Calculated properties

Ta2Fe3Cu (space group #194) by DFT-r2SCAN -> theoretical density 12.35 g/cm3, cohesion energy 5.67 eV atom⁻¹, DOS(EF) 0.764 per eV per atom
CaAl2HfO6 (space group #123) by DFT-r2SCAN -> atomic volume 12.1 Å3/atom
Zr2IrSn (space group P21/m) by DFT-r2SCAN -> calculated bandgap energy 0.00 eV
BiNi2AlO6 (space group #14) by r2SCAN+U+rVV10 -> atomic volume 10.2 Å3/atom
Pt2Al3Si (space group Pmma) by DFT-r2SCAN -> formation enthalpy -0.89 eV atom⁻¹
BaV2Sb2 (space group #139) by DFT-r2SCAN -> formation enthalpy -0.55 eV atom⁻¹
FeRhAl2 (space group #123) by DFT-r2SCAN -> modulus of elasticity in shear 85 GPa, Young's modulus of elasticity 218 GPa
orthorhombic germanium(II) sulfide (space group #62) by r2SCAN+rVV10 -> calculated bandgap energy 1.29 eV; vs observed: band gap 1.69 eV (orthorhombic layered alpha-GeS, 0 K, optical absorption)
Au3SeF (space group R3m) by r2SCAN+rVV10 -> net spin moment 0.00 μB per atom
Ti6Ge (space group #15) by DFT-r2SCAN -> formation enthalpy -0.26 eV atom⁻¹
CuNiFeKrS4 (space group #11) by r2SCAN+rVV10 -> largest atom-resolved magnetic moment 2.64 Bohr magnetons, magnetization 0.00 T, abs(P(EF)) 0.00 %, magnetic energy difference ΔE = E_other − EFM (lowest-energy other order) -63 meV per magnetic atom
C6H4N6Se2 (space group P-1) by r2SCAN+D4 -> atomic volume 11.3 Å3/atom
Mn2VS3 (space group P-6m2) by r2SCAN+rVV10 -> atomic volume 16.6 Å3/atom
YMn3O5 (space group #156) by DFT-r2SCAN -> atomic volume 12.7 Å3/atom
Ba3MoS6 (space group #194) by DFT-r2SCAN -> net spin moment 0.00 μB per atom
(100)-oriented ZrNi4Ag surface (space group #216), ISPIN = 1 by DFT-r2SCAN -> workfunction 4.64 eV